First-principles data

Q: What does PBEsol give for HfBrCl in P4/nmm (remark: doubtful: it includes the strain energy of another functional's geometry)?
A: The E_f is -0.76 eV per atom.

Q: What does PBEsol give for ordered Sn0.5Ge0.5 in P6_3/mmc?
A: The E_f is 0.14 eV per atom.

Task: estimate the LDA result for ordered Hf0.25Ti0.75Si in P2_1/m (P21/m-type order, 30% pairs of dissimilar atoms).
Answer: E_f -0.86 eV per atom

Task: estimate the PBE result for ordered In0.5Ga0.5As0.75Sb0.25 in Pm (remark: doubtful: it includes the strain energy of another functional's geometry).
Answer: E_f -0.22 eV per atom

Task: estimate the PBE result for NiCuAl2 in Cmmm (remark: doubtful: it includes the strain energy of another functional's geometry).
Answer: E_f -0.32 eV per atom

Task: estimate the PBE result for Dy6Ni2Sn in Immm.
Answer: E_f -0.41 eV per atom

Task: estimate the vdW-DF-cx result for W3ReS8 in P-6m2.
Answer: E_f -0.88 eV per atom

Q: What does PET-OMAD-S (machine-learned potential) give for Cd5HgSe6 in P-3m1?
A: The E_f is -0.40 eV per atom.

Q: What does r2SCAN give for TaGeSi in P4mm (remark: doubtful: it includes the strain energy of another functional's geometry)?
A: The E_f is -0.25 eV per atom.

Q: What does PBEsol give for Cs3BiSbBr9 in P3m1?
A: The E_f is -1.49 eV per atom.

Task: estimate the PBE+U result for MgMn3Cr4O12 in Im-3.
Answer: E_f -2.18 eV per atom

Q: What does LDA give for ScVTe4 in P-6m2 (remark: doubtful: it includes the strain energy of another functional's geometry)?
A: The E_f is -0.54 eV per atom.

Task: estimate the PBEsol result for Na4Zn2CS2 in P4/mmm (remark: doubtful: it includes the strain energy of another functional's geometry).
Answer: E_f 0.01 eV per atom

Q: What does PBE give for GeZrO4 in R-3m (remark: doubtful: it includes the strain energy of another functional's geometry)?
A: The E_f is -2.13 eV per atom.

Q: What does PET-OMat-S (machine-learned potential) give for NaLaSbI in P4/mmm?
A: The E_f is -1.16 eV per atom.

Q: What does r²SCAN+rVV10 give for ZrWMo2Si4 in Pmm2 (remark: doubtful: it includes the strain energy of another functional's geometry)?
A: The E_f is -0.19 eV per atom.

Task: estimate the PET-OMAD-S (machine-learned potential) result for PbGeSi4N8 in R3m.
Answer: E_f -0.43 eV per atom

Q: What does PBEsol give for NaYZr2O6 in Pmm2?
A: The E_f is -3.20 eV per atom.

Task: estimate the PET-OMat-S+D3(BJ) (machine-learned potential) result for In3GaTe4 in P3m1.
Answer: E_f -0.28 eV per atom

Q: What does r²SCAN+rVV10 give for titanium orthosilicate in Fmmm (remark: doubtful: it includes the strain energy of another functional's geometry)?
A: The E_f is -3.09 eV per atom.

Task: estimate the LDA result for GeS2 in P42/mnm.
Answer: E_f -0.18 eV per atom
Experimentally, GeS2 (P21/c) has a formation enthalpy of -125 kJ/mol (at 298 K, by fluorine bomb calorimetry).

Q: What does SevenNet-0 (machine-learned potential) give for BaSrZrNbO6 in F-43m?
A: The E_f is -3.00 eV per atom.

Task: estimate the LDA result for HfMoS4 in Cm.
Answer: E_f -1.19 eV per atom

Q: What does r²SCAN+rVV10 give for ordered TaWGe0.5Si3.5 in Imm2 (remark: doubtful: it includes the strain energy of another functional's geometry)?
A: The E_f is -0.31 eV per atom.

Q: What does PBE give for InBiTe in P3m1 (remark: doubtful: it includes the strain energy of another functional's geometry)?
A: The E_f is -0.07 eV per atom.

Q: What does AM05 give for Ti4Hf2C5 in R-3m (remark: doubtful: it includes the strain energy of another functional's geometry)?
A: The E_f is -0.68 eV per atom.

Task: estimate the rev-vdW-DF2 result for WMo3Te8 in Pmm2.
Answer: E_f -0.21 eV per atom

Q: What does PBE give for MnFe2Pd in P-6m2 (remark: doubtful)?
A: The E_f is 0.12 eV per atom.

Task: estimate the PBEsol result for InBNSb in R3m (remark: doubtful: it includes the strain energy of another functional's geometry).
Answer: E_f 0.09 eV per atom

Q: What does LDA give for InVN2Cl2 in Cm?
A: The E_f is -1.03 eV per atom.

Task: estimate the PW91 result for NbW2O8 in Cmmm.
Answer: E_f -2.30 eV per atom

Task: estimate the PBEsol result for SrIrCd4 in Pmma.
Answer: E_f -0.15 eV per atom